Calculations on substitutional Co on the Ni site (12-fold site) in CeNi9Si2 [I4_1/amd, tetragonal] (1 in 18) with r2SCAN+rVV10 (remark: doubtful: it includes the strain energy of another functional's geometry) yield a substitution energy of 0.47 eV. With r2SCAN, we obtain for CoF8Mg2Zn [P-1, triclinic] an atomic volume of 11.1 Å³ per atom. Calculations on the (001) surface of NiPtZn3 [C2/c, monoclinic] (8.6 Å film) with r2SCAN+rVV10 yield a DOS near EF (about ±0.2 eV) of 0.381 states/eV per atom. Calculations on Al2CaLaSi2 [P-3m1, trigonal] with r2SCAN yield a cell parameter a of 4.200 Å and a length of lattice vector c of 8.946 Å. Calculations on ordered Au2Sn0.5Si0.5Sb [Imma, orthorhombic] with LDA yield a DOS near EF (about ±0.4 eV) of 0.409 states/eV per atom. Calculations on ordered CaAlSi0.5Ge0.5O4F [C2, monoclinic] with HSE06 yield a mean bond length at the Si site for 4-fold coordination of 1.642 Å and a mean bond length at the Ge site for 4-fold coordination of 1.744 Å. With r2SCAN+SOC, we obtain for the (110) surface of AuIn2Pd [P4/mmm, tetragonal] (4.7 Å film) (remark: doubtful: the k-mesh, or the interpolation on it, may be too coarse) a DOS near EF (about ±0.2 eV) of 0.279 states/eV per atom. Calculations on substitutional Mg on the Sr site in Ba5Ca4Sr4 [P-1, triclinic] (1 in 8) with r2SCAN yield a DOS near EF (about ±0.4 eV) of 1.324 states/eV per atom. Calculations on GaPdRuZr [I-4m2, tetragonal] with PBEsol yield a second-order elastic constant C13 of 161.3 GPa, a second-order elastic constant C33 of 255.0 GPa, a second-order elastic constant C44 of 79.27 GPa, a Poisson's ratio (Voigt–Reuss–Hill average) of 0.346, a longitudinal acoustic velocity (polycrystalline average) of 5.302 km s⁻¹ and a polycrystalline shear wave velocity of 2.574 km s⁻¹. With HSE06, we obtain for substitutional Pb on the In site (site 6 of 6) in As7GaIn6 [Cm, monoclinic] (1 in 18) a calculated ε(lowest unoccupied) − ε(highest occupied) of 0.000 eV. With r2SCAN, we obtain for the (11-20) surface of CsInBiH [P3m1] (4.8 Å film) an electron affinity χ of 2.53 eV. Measurements on HgCN2 (P21/c) find a volume of 15.25 Å³/atom (diffraction). Calculations on HgCN2 [C2/m] with SCAN+rVV10 yield an atomic volume of 13.9 Å³ per atom. With vdW-DF3-opt2, we obtain for Sb substituting for Nb in a sheet of HfNb2Se6 (1 in 6) a work function Φ of 5.44 eV. Calculations on BrCl [Cmcm, orthorhombic] with r2SCAN+D3(BJ) yield a compression modulus of 12 GPa. With optB88-vdW, we obtain for a neutral Ir antisite on the Te site in AsIrTe [Pmn2_1, orthorhombic] (24-atom cell, from the pure elements) (remark: doubtful: it includes the strain energy of another functional's geometry) an E_form of 2.43 eV. Calculations on substitutional Pb on the Si site (site 3 of 5) in ordered TiNbSi1.25Ge0.75 [Pm, monoclinic] (1 in 10) with r2SCAN yield a DOS near EF (about ±0.4 eV) of 0.514 states/eV per atom. Calculations on a (100) slab of InPt2Ti2 (about 7 Å thick (on the ordered crystal's own axes), with Cu for the outermost Pt) with PBEsol yield a DOS near EF (about ±0.2 eV) of 1.096 states/eV per atom, a spin polarization near EF of -3.01 % and a maximum spin magnetic moment on a single atom of 0.135 Bohr magnetons. Calculations on neutral H in an interstitial position in GaLaPd [P-6m2, hexagonal] (36-atom cell, from the pure elements) with PET-OMat-S (machine-learned potential) yield an E_form of -0.28 eV. With PBEsol, we obtain for Cu2Al2TeSeS2 [P1] a hole effective mass (harmonic mean over directions) of 0.415 m0 and an excess enthalpy over a mechanical mixture of P-4 CuAlSeS and P-4 CuAlTeS of 4.624 meV/atom. With r2SCAN, we obtain for the (101) surface of ordered LaGa0.8Al0.2 [P4/mmm, tetragonal] (3.6 Å film) an average nearest-neighbour interatomic distance of 2.984 Å, a distance between the top and bottom atomic planes of the slab of 3.913 Å and a shortest interatomic distance of 2.858 Å. Calculations on the (110) surface of HfO3Pb [C2/m, monoclinic] (14.9 Å film) with HSE06 yield a surface formation energy of 0.50 J m⁻². Calculations on BaHfSn2O7 [C2] with SG4 yield a hole effective mass (harmonic mean over directions) of 2.727 m0. Calculations on ordered GaSi0.5Ge0.5O3 [P31m, trigonal] with r2SCAN yield an atomic volume of 12.0 Å³ per atom. Calculations on a neutral As antisite on the P site (next to 4 Al) in ordered In0.125Al0.875P0.25As0.75 [Pm, monoclinic] (32-atom cell) with r2SCAN yield a mean radial shift ⟨Δr⟩ of the defect's first neighbours (negative if inward) of 0.051 Å and a largest displacement of a host atom of 0.061 Å. With MS-PBEl, we obtain for Rh substituting for Ru in B2 TiRu [Pm-3m] (1 in 16) a DOS near EF (about ±0.4 eV) of 0.327 states/eV per atom. Calculations on substitutional In on the Pb site (next to 6 Se) in MgPb5S2Se4 [P-1, triclinic] (1 in 20) with LDA yield a calculated widest band gap in the vicinity of the Fermi level of 0.347 eV and a calculated ε(lowest unoccupied) − ε(highest occupied) of 0.000 eV. Calculations on a neutral Ni vacancy (next to 2 Fe, 2 Mn and 8 Ni) in FeMn2Ni7Pt2 [Cmmm, orthorhombic] (24-atom cell, from the pure elements) with HSE06 (remark: doubtful: it includes the strain energy of another functional's geometry) yield an E_form of 2.29 eV. With HSE06, we obtain for the (010) surface of In3La2Te6Y [C2/m, monoclinic] (6.7 Å film) a surface formation energy of 0.53 J m⁻². Calculations on a neutral Rb vacancy (site 2 of 2) in ordered Rb0.8K0.2H [R-3m, rhombohedral] (40-atom cell) with mBEEF yield a total spin magnetic moment of the cell of 0.998 Bohr magnetons and a maximum spin magnetic moment on a single atom of 0.047 Bohr magnetons. With r2SCAN+SOC, we obtain for the (010) surface of ordered Hg0.5Zn0.5Se0.5Te0.5 [Pmn2_1, orthorhombic] (8.7 Å film) an ionisation energy of 5.20 eV. Calculations on a neutral Li self-interstitial in F6HgLiRb [P312, trigonal] (27-atom cell) with HSE06 yield a DOS near EF (about ±0.4 eV) of 0.297 states/eV per atom. Calculations on substitutional Si on the Al site (site 3 of 3) in Al5InSc6 [C2/m, monoclinic] (1 in 10) with SevenNet-0 (machine-learned potential) yield a substitution energy of -0.54 eV.